DFT results

monoclinic KNO2 [P21/c], (001) slab, 6.7 Å film; r²SCAN; calculated E_g^dir: 3.118 eV
MoSe2 [Pa-3]; PBEsol; heat of formation: -0.2 eV/atom [experiment: MoSe2 (P63/mmc): formation enthalpy -234.2 kJ/mol (powder, 298.15 K, fluorine-combustion calorimetry)]
tetragonal Nb6MoRu [I4/mmm], (100) slab, 11.3 Å film; r²SCAN; average DOS within approximately ±0.2 eV of the Fermi level: 0.859 states/eV per atom
tetragonal Sc3SnO [P4/mbm], (100) slab, 6.2 Å film; optB86b-vdW (remark: doubtful: it includes the strain energy of another functional's geometry); surface energy per unit area: 1.5 J/m2
orthorhombic FeAg6Cu2 [Fmmm]; MACE-MPA-0 (machine-learned potential); bulk elastic modulus: 95 GPa
tetragonal Ba2Zn3Ga4Sn [P-4m2], neutral Ba self-interstitial, 30-atom cell, from the pure elements; optB88-vdW (remark: doubtful: it includes the strain energy of another functional's geometry); E_f: 2.8 eV
monoclinic Sc4GeAs2Se [P2/m], Ti-on-Sc substitution (next to 3 As, 1 Ge and 2 Se), 25% Ti; r²SCAN; average DOS within approximately ±0.4 eV of the Fermi level: 0.354 states/eV per atom
triclinic CdIn7P4As3Sb [P1], far pair; OFR2 (remark: doubtful: it includes the strain energy of another functional's geometry); pair association energy (negative favors association): 0.297 eV
Co2Ni2InSb [P-6m2], (11-20) surface, 4.2 Å film; PBEsol (remark: not the ground state); E_vac − E_F: 4.4 eV
trigonal Fe3Co4Ge2 [P-3m1]; PET-OMat-S (machine-learned potential); average volume per atom: 12 Å^3/atom
rhombohedral BaGdO2 [R-3m], (11-20) slab, 5.3 Å film; PBEsol; E_vac − E_F: 2.4 eV
wolframite-type InVO4 [P2/c], Zr substituting for In, 1 in 4; r²SCAN; lattice parameter a: 4.759 Å; b-axis length: 5.544 Å; cell parameter along the c axis: 4.962 Å; mean dopant–neighbour distance over the 6 closest atoms: 2.150 Å; volumetric strain based on volume per atom: -0.844 %
triclinic CoNi3Pt4 [P1]; HISS; magnetic moment per atom: 0.8 μ_B/atom
Mg2Co3Ga [R-3m], neutral Ga-on-Co antisite, 24-atom cell, from the pure elements; PET-OMat-S (machine-learned potential); E_f: -0.4 eV
rhombohedral NiAu4Sn10 [R-3m]; PBEsol; average volume per atom: 24 Å^3/atom
cubic Ag4BiSb [F-43m], Ge-on-Bi substitution, 1 in 4; PBEsol; average DOS within approximately ±0.4 eV of the Fermi level: 0.374 states/eV per atom
monoclinic Cu2HgSnS2Se2 [C2], P-on-S substitution, 1 in 8; r²SCAN; lattice parameter a: 12.58 Å; b-axis length: 5.703 Å; cell parameter along the c axis: 5.712 Å; mean dopant–neighbour distance over the 4 closest atoms: 2.345 Å; volumetric strain based on volume per atom: -0.133 %
Mg2ZnSi, thin film exposing the (010) face, about 8 Å thick (on the ordered crystal's own axes); BEEF-vdW; E_vac − E_F: 4.2 eV
orthorhombic BaCu2Al [Pmmn]; HSE06; calculated E_gap: 0.0 eV
trigonal SrCa2O3 [P-3m1], (10-10) slab, 12.0 Å film; TPSS (remark: doubtful: it includes the strain energy of another functional's geometry); surface energy per unit area: 1.9 J/m2
TiPtS3Te [P3m1]; vdW-DF3-opt2; average DOS within approximately ±0.4 eV of the Fermi level: 0.494 states/eV per atom
A15 Mo3Al [Pm-3n], Si substituting for Al, 1 in 8; r2SCAN-L; average DOS within approximately ±0.4 eV of the Fermi level: 0.466 states/eV per atom
monoclinic Sr2ZnNBi [P21/m], (010) slab, 6.3 Å film; HSE06; calculated E_gap: 1.1 eV
Rb2AuBi [Cmcm]; optB88-vdW; heat of formation: -0.5 eV/atom
orthorhombic Ba2Mg4GaSn3 [C222], Al-on-Mg substitution (site 2 of 3), 1 in 12; r2SCAN+SOC; average DOS within approximately ±0.4 eV of the Fermi level: 0.285 states/eV per atom
orthorhombic BaPtPdAl2 [Cmme]; MACE-MPA-0 (machine-learned potential); Voigt–Reuss–Hill shear modulus: 27.51 GPa; modulus of elasticity (Hill average): 73.13 GPa; second-order elastic constant C11: 112.9 GPa; second-order elastic constant C12: 41.36 GPa; second-order elastic constant C13: 60.41 GPa; second-order elastic constant C33: 92.23 GPa
trigonal V2Ru [P-3m1]; HSE12s; average DOS within approximately ±0.2 eV of the Fermi level: 0.561 states/eV per atom; Fermi velocity averaged over the Fermi surface: 5.051 10⁵ m/s
Ga2TeSe, sheet; HSE06; calculated max. energy gap near E_F: 2.260 eV; calculated highest occupied to lowest unoccupied eigenvalue gap: 2.260 eV
tetragonal Nb3Si2 [P4/mbm]; r²SCAN; average DOS within approximately ±0.4 eV of the Fermi level: 0.540 states/eV per atom
rhombohedral Cu2Ti3CrS8 [R-3m], N-on-S substitution (next to 1 Cu and 3 Ti), 1 in 16; LDA (remark: not the ground state); average DOS within approximately ±0.4 eV of the Fermi level: 0.350 states/eV per atom; highest spin magnetic moment among all atomic sites: 2.774 μ_B
rhombohedral Hf3ZrCN2 [R3m], P-on-N substitution (next to 6 Hf), 1 in 8; MACE-MPA-0 (machine-learned potential); substitution energy: 2.2 eV
cubic Ni4AgIn [F-43m], Au-on-Ag substitution, 1 in 4; r²SCAN (remark: not the ground state; doubtful); lattice parameter a: 6.784 Å; mean dopant–neighbour distance over the 16 closest atoms: 2.843 Å; volumetric strain based on volume per atom: -0.028 %